Li2Ga (Cmcm) / DFT-LDA / volume 14 Å³ per atom [measured: volume 15.83 Å³/atom (diffraction)]
TiSiO$_{4}$ (titanium orthosilicate) (No. 82) / PBEsol+U / theoretical band gap 4.3 eV